First-principles data

Pb5CdSeTe5 in P3m1, (0001) biaxial strain, ε = -2.4% by DFT (r2SCAN) => volume 32.0 Å³/atom
V8Ga4BC3 in R3m, (0001) biaxial strain, ε = -0.8% by DFT (r2SCAN) => lattice constant a 5.776 Å, lattice constant c 19.57 Å, density 6.463 g/cm³, mean distance to the nearest neighbour 2.182 Å, shortest distance from Ga to its first shell of neighbours 2.684 Å, longest distance from Ga to its first shell of neighbours 3.249 Å
C3H3BrO2 in Cmc21, at 4 GPa by PBEsol+D4 => hole mass (harmonic mean over directions) 2.371 m_e
alpha-tellurium(IV) oxide, (001) biaxial strain, ε = +2% by DFT (PBEsol) => volume 14.9 Å³/atom; vs observed: unstrained TeO2 (P41212): volume 14.66 Å³/atom (diffraction)
Pd2Co3Pt2Ni in I-4m2 by DFT (PBEsol) (remark: doubtful: the cells may differ in a second way, such as a distortion that only some of them made, so their differences needn't come from the stated change) => density of states within about 0.2 eV of the Fermi level 1.175 states/eV per atom
La6HfSc2 in C2/m, C2/m order with 33% unlike pairs by DFT (PBEsol) => energy of formation 0.10 eV/atom
Ga4Al3P3Sb4 in R3m, -1.6% biaxial strain in the (0001) plane by DFT (r2SCAN) => lattice constant a 4.081 Å, lattice constant c 71.75 Å, density 4.524 g/cm³, mean distance to the nearest neighbour 2.459 Å, shortest distance from Sb to its first shell of neighbours 2.565 Å, longest distance from Sb to its first shell of neighbours 2.674 Å
LaOBr in P4/nmm, on the lattice of YOBr by vdW-DF-cx (remark: doubtful: it relaxed to a cell whose proportions differ from the given one's by over 8%) => mean electron mass 0.66 m_e
MgCePd2P2 in P-3m1 by DFT (LDA) (remark: doubtful: the gap is so narrow that the bands may be crossed or inverted) => calculated band gap 0.08 eV
AlSe (aluminium monoselenide) in Pnnm by DFT (PBEsol) => onset of strong absorption (10 per μm) 2.376 eV, reflectance at 589 nm 28.72 %, refractive index at 589 nm 3.303, extinction coefficient at 589 nm 0.144, refractive index at 193 nm 1.643, extinction coefficient at 193 nm 2.060
Pt6Al8Si in R-3, constrained to the Pt6Ga8Si lattice by hybrid DFT (HSE06) => density of states within about 0.4 eV of the Fermi level 0.155 states/eV per atom
BeZn2Te2Se in Cm by DFT (PBEsol) => bulk modulus 57 GPa
β-tungsten monoboride in Cmcm, under uniaxial strain of -0.8% in the [010] direction by BEEF-vdW => volume 10.5 Å³/atom; vs observed: unstrained WB (I41/amd): volume 10.27 Å³/atom (diffraction)
Co2NiCuAl4 in Pmm2 by DFT (r2SCAN) (remark: without LO-TO splitting) => top optical phonon 377 cm-1
SrCaSn2O6 in P4/mmm, constrained to the BaCaSn2O6 lattice by hybrid DFT (HSE06) => mean distance to the nearest neighbour 2.201 Å, mean distance from the Sr site to its 12 nearest neighbours 2.887 Å
Pt4CoAl5 in P4/mmm, applied [001]–[100] shear of +4.5% by hybrid DFT (HSE06) => density of states within about 0.2 eV of the Fermi level 0.255 states/eV per atom, spin polarisation near the Fermi level 2.02 %, largest spin moment on one atom 1.449 μB